Calculated properties

Crystal, Space group, Case, Theory, Remark, Result, experiment
SnZn3S2Se2, Cmm2, -, r2SCAN, -, hole effective mass (harmonic mean over directions) 0.661 m0, -
TiAgNiGa, F-43m, -, PBEsol, -, bulk modulus B0 154 GPa, -
PtGa, R-3m, -, HSE06, doubtful: it includes the strain energy of another functional's geometry, heat of formation -0.6 eV atom⁻¹, "PtGa (P213): formation enthalpy = -114.6 kJ/mol (298 K, direct synthesis calorimetry)"
GeI3, R-3, on the lattice of GeBr3, HSE06+D3, -, calculated smallest direct gap 2.742 eV, -
AgH4C2N3Te2, P21/c, -, rVV10, -, hole effective mass (harmonic mean over directions) 1.367 m0, -
Cs2PdS2, Cmc21, -, HSE06, -, d_max from S to its first coordination shell 2.394 Å, -
Na5HF4, C2/m, +1% biaxial strain in the (010) plane, PBEsol, -, cell volume per atom 13 Å³/atom, -
Ta2MoWSi2C6, Cm, +2.4% biaxial strain in the (001) plane, PBEsol, -, density of electronic states g(E) within roughly 0.4 eV on either side of the Fermi level 0.415 states/eV per atom; strain energy Es 14.40 meV per atom; average of the two in-plane principal stresses (tension taken as positive) 7.652 GPa, -
Rb4Al5In, Imm2, +1% biaxial strain in the (001) plane, r2SCAN, -, cell volume per atom 34 Å³/atom, -
ScAuAl, P-62m, -, PBEsol, -, heat of formation -0.8 eV atom⁻¹, -
VCo, Pm-3m, -1.5% uniaxial strain along [111], MEAM (force field), -, cell volume per atom 11 Å³/atom, -
Fe6Ga2N, Fm-3m, -, WC, -, net magnetic moment μ 1.1 μB per atom, -
W2VS5Te, P3m1, on the lattice of W2ZrS5Te, LDA, -, net magnetic moment μ 0.1 μB per atom, -
Sn3S2Se4, P3m1, -, rev-vdW-DF2, -, hole effective mass (harmonic mean over directions) 0.634 m0; total energy with respect to the P-3m1 configuration with 33% unlike-atom pairs -0.300 meV per atom, -
Pb3Ge3S2Se4, P-3m1, -, PET-OMat-S (machine-learned potential), -, lowest optical phonon frequency at Γ (imaginary shown as negative) -91.24 1/cm, -
Ba3Ag3AuIn2, Cm, -0.5% biaxial strain in the (100) plane, PBEsol, -, density of electronic states g(E) within roughly 0.2 eV on either side of the Fermi level 0.667 states/eV per atom; strain energy Es 0.350 meV per atom; average of the two in-plane principal stresses (tension taken as positive) -0.334 GPa, -